Simulation summary

Formula  Symmetry  Case  Method  Remark  Result  experimental value
Si2GeN4  P1  +1% uniaxial strain along [010], other dimensions held  DFT (PBEsol)  without LO-TO splitting  highest optical phonon frequency at Γ 991 1/cm  -
MgCdSn2O4 (magnesium cadmium tin oxide)  P3m1  -  DFT (PBE)  -  density ρ 5.040 g/cm³; ⟨d_NN⟩ 2.143 Å; lattice constant a 3.455 Å; c-axis length 27.92 Å; mean distance d_avg of the 4 nearest atoms from the Sn site 2.434 Å  -
LuYIn2O6  Imm2  -  r2SCAN+D3(BJ)  -  orientationally averaged effective hole mass (harmonic average) 1.307 m0  -
KInSe2  I-42d  +2% biaxial strain in the (001) plane, other dimensions held  HSE06@PBE  -  computed minimum direct band gap 1.985 eV  KInSe2 (C2/c): band gap 2.71 eV (film, UV/visible spectroscopy)
Hf-V-Ru compound Hf2V3Ru  P63/mmc  -  DFT (PBE)  -  volume per atom 16 A^3/atom  -
Co4GaGe3 (cobalt gallium germanide)  R3  (11-20)-plane biaxial strain: +1%  DFT (LDA)  -  D(E) averaged from about 0.2 eV below to about 0.2 eV above E_F 0.887 states/eV per atom; spin polarisation near the Fermi level -23.71 %; largest atomic spin magnetic moment 0.165 Bohr magnetons  -
GeSiO4  P63mc  -  PET-OMAD-S (machine-learned potential)  -  volume per atom 19 A^3/atom  -
LaVTaO6 (lanthanum vanadium tantalum oxide)  P312  -  DFT (PBE)  -  volume per atom 14 A^3/atom  -
Y2GaP3  P-6m2  on the lattice of Sc2GaP3  DFT (r2SCAN)  -  D(E) averaged from about 0.2 eV below to about 0.2 eV above E_F 0.315 states/eV per atom  -
Cd4PTe2Br  Pmm2  -  DFT (PBEsol)  -  ΔE_f -0.3 eV per atom  -
Al2NP  P3m1  -  DFT (r2SCAN)  -  ΔE_f -0.8 eV per atom  -
InGaS3 (indium gallium sulfide)  R3c  -  DFT (PBE)  -  ΔE_f -0.5 eV per atom  -
MnCdZn2O4 (manganese cadmium zinc oxide)  P3m1  -  DFT (PBE)  -  volume per atom 14 A^3/atom  -
In4P3As  Amm2  -  GW (G0W0 from PBEsol)  -  computed minimum direct band gap 0.807 eV  -
RbFeMo2O8 (rubidium iron molybdenum oxide)  P-3m1  under uniaxial strain of +1.5% in the [1-100] direction  PET-OMat-S (machine-learned potential)  -  strain energy per atom 1.051 meV/atom; uniaxial stress (+ tensile, − compressive) 1.257 GPa  -
SnGeBi2Te5  R3m  -0.5% biaxial strain in the (0001) plane  rev-vdW-DF2  doubtful: the gap is so narrow that the bands may be crossed or inverted  computed minimum direct band gap 0.147 eV  -